crystal, symmetry, measured, method, result
K3Th2NpN6, C2/m, -, HSE06 hybrid DFT, calculated bandgap energy 2.1 eV
CsCeAgS3, Cmcm, -, r2SCAN+rVV10, energy above the convex hull 0.0 meV atom⁻¹; crystal binding energy relative to isolated atoms 4.47 eV per atom; mass density 4.81 g cm⁻³
AlB2-type ZrB2, P6/mmm, -, r2SCAN meta-GGA, real part of the dielectric constant at a wavelength of 633 nm 3.1; imaginary permittivity ε″ at 633 nm 22
CsCl-type ErZn, -, -, r2SCAN meta-GGA, shortest Er–Zn bond length 3.04 Å
Fe3OF5, Cmmm, -, HSE06 hybrid DFT, calculated direct gap E_g^dir 1.59 eV
Ti8Sn2C3N3, P-3m1, -, r2SCAN meta-GGA, Bader volume averaged over Ti sites 8.8 Å³; Bader volume averaged over Sn sites 24.7 Å³; Bader volume averaged over C sites 12.8 Å³; Bader volume averaged over N sites 11.8 Å³
AuSn, Fddd, AuSn (P63/mmc): volume = 22.35 Å³/atom (diffraction), r2SCAN meta-GGA, atomic volume 22 A^3/atom
SrCaMg2Bi4, I4mm, -, r2SCAN+rVV10, interband imaginary permittivity ε″ at 3 eV 19; interband imaginary permittivity ε″ at 5 eV 7.6
CuBO2, I-42d, -, r2SCAN shifted to the HSE06 gap, lowest photon energy with direct absorption coefficient α_dir ≥ 1 μm⁻¹ 3.47 eV; calculated offset of the absorption onset above the band gap 0.56 eV; lowest photon energy with direct absorption coefficient α_dir ≥ 10 μm⁻¹ 5.55 eV; direct-transition absorption coefficient α(589 nm) 0.00 per μm; ideal PCE at 0.5 μm absorber thickness (direct transitions only) 1.6 %
Ge2SbS3, P2_1/m, -, r2SCAN+rVV10, interband imaginary permittivity ε″ at 0.5 eV 6.9; interband imaginary permittivity ε″ at 0.75 eV 4.7; interband imaginary permittivity ε″ at 1 eV 12; interband imaginary permittivity ε″ at 1.25 eV 7.9; interband imaginary permittivity ε″ at 1.5 eV 4.7; interband imaginary permittivity ε″ at 2 eV 5.2
CrMnFeSb, F-43m, -, r2SCAN meta-GGA, shortest Cr–Mn bond length 2.67 Å; shortest Cr–Sb bond length 2.67 Å; shortest Mn–Fe bond length 2.67 Å
La2Rh12Si7, P-6, -, r2SCAN meta-GGA, bare plasma frequency ω_pl 2.22 eV; square root of the mean-square Fermi velocity 3.01 ×10⁵ m/s; ρ_0λ product 34.1 ×10⁻¹⁶ Ω m²; min. plasma freq. 1.68 eV; max. plasma freq. 3.01 eV; ρλ product along the best axis 20.4 ×10⁻¹⁶ Ω m²
ScIn, Cmcm, -, r2SCAN meta-GGA, V_zz at the Sc nucleus -2.11 ×10²¹ V/m²; η_Q(Sc) 0.16; Sc quadrupolar coupling constant C_Q (absolute value) 11.2 MHz; frequency of the uppermost Sc NQR line 2.40 MHz
CaScGe2, Amm2, -, r2SCAN meta-GGA, B_0 69 GPa
Hf4BTe5, C2/m, -, r2SCAN+rVV10, Hf 5d partial density of states at the Fermi level per eV per Hf atom 0.45; B 2p partial density of states at the Fermi level per eV per B atom 0.062; Te 5s partial density of states at the Fermi level per eV per Te atom 0.003; Te 5p partial density of states at the Fermi level per eV per Te atom 0.24
Nd2ScCrO6, P2_1/c, -, r2SCAN+U, 2p orbital population per O atom (occupied states) 4.9; O 2p-band center vs. VBM (occupied states) -2.91 eV